Zn<sub>2</sub>YSbO<sub>6</sub> in No. 146 by DFT (PBEsol) → formation energy per atom -2.07 eV/atom
RhRbCs<sub>2</sub>O<sub>6</sub> in No. 225, (001) biaxial strain, ε<sub>∥</sub> = +2%, ε<sub>⊥</sub> = 0 by r2SCAN meta-GGA → average distance from each atom to its closest neighbor 2.233 Å, shortest Rb nearest-neighbour distance 2.723 Å, longest Rb–X distance (X = first-shell neighbor) 2.806 Å
LiAg2SbCl6 in No. 146 by r2SCAN meta-GGA → formation energy per atom -1.03 eV/atom
NbMo2S3Se3 in P3m1, -1% uniaxial strain along [1-100] by GFN1-xTB (tight binding) (remark: doubtful: it relaxed to a cell whose proportions differ from the given one's by over 8%) → density of electronic states g(E) within roughly 0.2 eV on either side of the Fermi level 0.506 states/eV per atom, ΔE vs. the undeformed cell 0.607 meV/atom, longitudinal stress in uniaxial tension (+) or compression (−) -1.195 GPa
Al<sub>2</sub>Ni in No. 12, (100) plane strained biaxially by +0.75% by DFT (PBEsol) → V/N 13.5 Å3/atom
BeMnSe2 in I-42d by SevenNet-0 (machine-learned potential) → compression modulus 57 GPa
WSSe in P-6m2, P-6m2 order with 0% unlike pairs by HSE06@PBE → calculated bandgap energy 1.21 eV; vs experimental value: WSSe (P3m1): optical gap 1.84 eV (film, 1 layer, photoluminescence band centre)
HgLi<sub>2</sub>SiS<sub>3</sub>Se in No. 8, Cm-ordered, unlike-pair fraction 67% by r2SCAN meta-GGA → V/N 21.4 Å3/atom
BaGe<sub>4</sub>O<sub>9</sub> in No. 150 by HSE03 → calculated bandgap energy 4.94 eV
Al<sub>5</sub>NbTa<sub>2</sub> in No. 139 by PET-OMAD-S (machine-learned potential) → Hill shear modulus 77.14 GPa, VRH Young's modulus 194.1 GPa, elastic stiffness constant C<sub>11</sub> 198.7 GPa, elastic stiffness constant C<sub>12</sub> 132.7 GPa, elastic stiffness constant C<sub>13</sub> 76.58 GPa, elastic stiffness constant C<sub>33</sub> 236.2 GPa
YNa<sub>2</sub>KCl<sub>6</sub> in No. 146 by DFT-LDA → V/N 25.8 Å3/atom
SnZn<sub>2</sub>Nb in No. 123 by PET-MAD-S 1.6 (machine-learned potential) → Hill shear modulus 47.10 GPa, VRH Young's modulus 122.9 GPa, elastic stiffness constant C<sub>11</sub> 156.1 GPa, elastic stiffness constant C<sub>12</sub> 89.16 GPa, elastic stiffness constant C<sub>13</sub> 80.06 GPa, elastic stiffness constant C<sub>33</sub> 138.0 GPa
Zn4HgSeTe4 in P1, +1.6% biaxial strain in the (001) plane by DFT (PBEsol) → m<sub>h</sub>* (harmonic average over directions) 0.124 m₀, ΔE vs. the undeformed cell 3.237 meV/atom, average in-plane stress (tensile positive) 1.197 GPa
Cs2Ca2PAs in P4mm by MACE-MPA-0 (machine-learned potential) → frequency of the lowest Γ-point optical mode (negative values denote imaginary frequencies) 48.83 cm^-1
HgCs in No. 2 by optB88-vdW → calculated bandgap energy 0.00 eV
PdBa<sub>3</sub>O<sub>4</sub> in No. 167 by PBEsol+DMFT → largest screened d-shell local moment in the paramagnetic phase 1.054 Bohr magnetons, maximum short-time (τ = 0) d-shell moment 1.284 Bohr magnetons
Zr2Mo3WO16 in P1, -1% biaxial strain in the (001) plane by PET-OMAD-S (machine-learned potential) → V/N 12.7 Å3/atom
t-HfO<sub>2</sub> by MACE-MPA-0 (machine-learned potential) → formation energy per atom -3.69 eV/atom; vs experimental value: HfO2 (P21/c): formation enthalpy -1145 kJ/mol (298 K, Barin thermochemical tables)
AgZrGe<sub>2</sub> in No. 129, using the ZrCuGe<sub>2</sub> cell parameters by MS-B86bl (remark: doubtful) → density of electronic states g(E) within roughly 0.2 eV on either side of the Fermi level 0.401 states/eV per atom
Mg<sub>3</sub>Hg<sub>2</sub>SSe<sub>4</sub> in No. 160 by HSE06 hybrid DFT → lattice constant a 4.241 Å, unit-cell edge length c 51.66 Å, volumetric mass density 5.088 g cm⁻³, average distance from each atom to its closest neighbor 2.564 Å, shortest S nearest-neighbour distance 2.447 Å, longest S–X distance (X = first-shell neighbor) 2.582 Å
WP in No. 194 by mBEEF → density of electronic states g(E) within roughly 0.2 eV on either side of the Fermi level 0.688 states/eV per atom
Co2Al2Cu3 in I4mm by DFT (PBEsol) → density of electronic states g(E) within roughly 0.2 eV on either side of the Fermi level 0.697 states/eV per atom, spin polarization near the Fermi level -33.28 %, maximum local spin moment 1.347 Bohr magnetons
MoSe<sub>2</sub> in No. 166, using the SnSe<sub>2</sub> cell parameters by TASK → density of electronic states g(E) within roughly 0.2 eV on either side of the Fermi level 0.710 states/eV per atom, spin polarization near the Fermi level 98.73 %, maximum local spin moment 2.350 Bohr magnetons
γ-PbCsI<sub>3</sub> in No. 62, (001) biaxial strain, ε<sub>∥</sub> = +1.5%, ε<sub>⊥</sub> = 0 by M06-SX → calculated minimum direct band gap 3.528 eV